Simulation summary

TiNbSiGe [Cm], (010) surface, 3.6 Å film; WC; WF 4.03 eV
LiCu2P2(100) surface [#139], 3.9 Å thick film; PBE; WF 4.35 eV
SiSSe [#156], ultrathin sheet, 5-layer; r2SCAN+D3(BJ) (remark: doubtful); WF 6.25 eV
Ge3Si2C(010) surface [#8], 5.4 Å thick film; r2SCAN; WF 5.05 eV
NbWTe4 [Cm], sheet, 2 layers; PBE; WF 4.94 eV
ZrTiSi2 [Pmn21], (100) surface, 3.7 Å film; r2SCAN; WF 4.05 eV
B2 nickel monoaluminide(110) surface [#221], 12.3 Å thick film; optB86b-vdW; WF 4.92 eV [experimental value: work function 4.8 eV (single crystal, (110) face)]
PtTe2, (10-10) film, about 14 Å thick, with Se for the outermost Te; LDA; WF 5.53 eV
rocksalt titanium nitride(110) surface [#225], 13.4 Å thick film; r2SCAN; WF 2.96 eV [experimental value: TiN (Fm-3m): work function 3.9 eV (device electrode)]
BaSb2(010) surface [#12], 12.9 Å thick film; PBE; WF 3.43 eV
RuCoSi2, thin (001)-oriented layer, thickness ~9 Å, Pt replacing the outermost Ru atoms; MS2; WF 4.82 eV
TaAl(110) surface [#123], 7.9 Å thick film; PBE; WF 4.11 eV